With HSEsol, we obtain for PdSrH4 [Immm] (+3% shear strain between [001] and [100]) (remark: without LO-TO splitting) an ω_max(Γ) of 1989 cm^-1.
Calculations on YZrSn [P4/nmm] (on the lattice of YZrBi) with PBEsol (remark: without LO-TO splitting) yield an ω_max(Γ) of 209 cm^-1.
With PBEsol, we obtain for NiCdC2O6 [R-3] (+2% biaxial strain in the (0001) plane) (remark: without LO-TO splitting) an ω_max(Γ) of 1385 cm^-1.
Calculations on Ni3Ti [Pm-3m] (on the lattice of TiRh3) with PET-OMat-S (machine-learned potential) (remark: without LO-TO splitting) yield an ω_max(Γ) of 154 cm^-1.
When unstrained Li2O (antifluorite, Fm-3m) is measured, the highest zone-centre phonon is 520 cm⁻¹ (powder, Raman spectroscopy). With PBEsol, we obtain for lithium oxide [P42/mnm] (+1.5% uniaxial strain along [100]) (remark: without LO-TO splitting) an ω_max(Γ) of 695 cm^-1.
With r2SCAN, we obtain for Ag2Au [C2/m] (-2.25% biaxial strain in the (001) plane, other dimensions held) (remark: without LO-TO splitting) an ω_max(Γ) of 180 cm^-1.
Calculations on Cr5S4 [I4/m] (on the lattice of V5S4) with r2SCAN (remark: doubtful; without LO-TO splitting) yield an ω_max(Γ) of 362 cm^-1.
With r2SCAN, we obtain for AlZnAsS [R3m] (+3% biaxial strain in the (10-10) plane) (remark: without LO-TO splitting) an ω_max(Γ) of 382 cm^-1.
With r2SCAN, we obtain for Ni5Mn [Cmmm] (on the lattice of TaNi5) (remark: without LO-TO splitting) an ω_max(Γ) of 260 cm^-1.
With HSE06, we obtain for α-PtTi (remark: without LO-TO splitting) an ω_max(Γ) of 259 cm^-1.
Calculations on Rh2Hf2AsP [P-4m2] with optB88-vdW (remark: without LO-TO splitting) yield an ω_max(Γ) of 262 cm^-1.
Calculations on GaInSc2N4 [R3m] with PBEsol (remark: without LO-TO splitting) yield an ω_max(Γ) of 635 cm^-1.
Calculations on hafnium(IV) nitride [Pnma] with PET-MAD-S 1.6+D3(BJ) (machine-learned potential) (remark: without LO-TO splitting) yield an ω_max(Γ) of 792 cm^-1.
Calculations on HfZr2Pd [P4/mmm] with SevenNet-0 (machine-learned potential) (remark: without LO-TO splitting) yield an ω_max(Γ) of 177 cm^-1.
With rVV10, we obtain for SnCdSe2 [P4/mmm] (remark: without LO-TO splitting) an ω_max(Γ) of 117 cm^-1.
With PBEsol, we obtain for HgCd2S2Te [I-4m2] (remark: without LO-TO splitting) an ω_max(Γ) of 260 cm^-1.